Q: What does GGA-PBEsol give for B2 MoTa?
A: The V/N is 16.3 Å^3/atom.

Experiment gives unstrained AgMg (Pm-3m) a volume of 17.64 Å³/atom (diffraction).
Q: What does PET-MAD-S 1.6 (machine-learned potential) give for B2 AgMg (+1.5% biaxial strain in the (001) plane)?
A: The V/N is 18.1 Å^3/atom.